Simulation summary

| compound | symmetry | system | functional | remark | theoretical bandgap [eV] | expt. |
|---|---|---|---|---|---|---|
| Al₃Ni₂Mn | - | slab cut parallel to the (110) plane, about 8 Å thick, with Ga for the outermost Al | DFT-r2SCAN | - | 0.00 | - |
| Cu₃W₂Mo₂YO₁₂ | C2/m | - | DFT-PBEsol | - | 0.00 | - |
| SnPb₂S₃ | Pmmn | - | HISS | - | 1.40 | - |
| AgCuSc₂O₄ | C2/m | - | DFT-HSE06 | - | 3.64 | - |
| RbCl2 | I4/mmm | (100) surface, 6.7 Å film | DFT-r2SCAN | - | 1.25 | - |
| Al₆NiCo₅ | P2/m | (100) slab, 18.0 Å film | DFT-HSE06 | - | 0.00 | - |
| ordered Ga₀.₆Al₀.₄Sb | C2 | (100) slab, 14.5 Å film | DFT-HSE06 | - | 0.86 | Ga0.6Al0.4Sb (alloy, F-43m): band gap 1.16 eV (300 K, cast ingot, p-type 8.6e17 to 2.8e18 cm-3, optical) |
| Ru4CuAl5 | - | (110) film, about 9 Å thick ({310} on the underlying cubic axes), with Ir for the outermost Ru | HSE12s | - | 0.00 | - |
| PtK₂ | Fm3̄m | - | evGW0@r2SCAN | - | 2.42 | - |
| MnTlCs₂Cl₆ | - | slab cut parallel to the (110) plane, about 8 Å thick (on the ordered crystal's own axes), with F for the outermost Cl | HSEsol | - | 2.30 | - |
| ordered Hf₀.₅Zr₀.₅SiC₂ | P3m1 | - | DFT-HSE06 | - | 1.47 | - |
| Al₂V₅ | C2/m | (001) slab, 6.6 Å film | DFT-r2SCAN | - | 0.00 | - |
| AgNi₂Si | - | slab cut parallel to the (110) plane, about 8 Å thick (on the ordered crystal's own axes), with Cu for the outermost Ag | DFT-r2SCAN | - | 0.00 | - |
| ordered Hf₀.₂Zr₀.₈Zn | P4/mmm | - | r2SCAN+SOC | - | 0.00 | - |
| SnZnRhIr | - | slab cut parallel to the (110) plane, about 9 Å thick | DFT-HSE06 | - | 0.00 | - |
| AuEuAs | P6₃/mmc | (112̄0) slab, 4.4 Å film | DFT-HSE06 | doubtful | 0.76 | bulk AuEuAs (P63/mmc): band gap 0 eV (metallic, no gap) |